DFT results

crystal, space group, case, observed, method, remark, result
trigonal Sc₅FeSe₆, "P-31m, #162", lattice fixed to that of Sc₅FeTe₆, -, r2SCAN, "doubtful: the cells may be in different spin or electronic states, so their differences needn't come from the stated change", density of states within about 0.4 eV of the Fermi energy 0.744 states/eV per atom
L12 MnPt₃, "Pm-3m, #221", ε_biax = -0.8% in the (110) plane, -, PBEsol, -, lowest ω_opt(Γ) (< 0 if imaginary) 124.4 cm-1
Mg3ZnTe4, Pmm2, -, -, HSE06, -, formation energy from the elements -0.93 eV per atom
Hf3RuN4, Cmmm, -, -, r2SCAN+rVV10, -, volume 11.3 Å³/atom
rhombohedral hafnium nitride chloride, "R-3m, #166", -, "smallest direct gap = 4.0 eV (powder, optical spectroscopy)", optB88-vdW, doubtful: it relaxed to a cell whose proportions differ from the given one's by over 8%, calculated minimum direct band gap 2.610 eV
Ga5N4Sb, I-4m2, -, -, PBEsol, doubtful, density of states within about 0.2 eV of the Fermi energy 0.222 states/eV per atom
hexagonal ScInSe₂, "P6₃/mmc, #194", lattice fixed to that of ScInS₂, -, r2SCAN, -, lowest ω_opt(Γ) (< 0 if imaginary) 49.69 cm-1
trigonal Cu₂Al, "P-3m1, #164", -, -, PBEsol+D3, -, volume 11.9 Å³/atom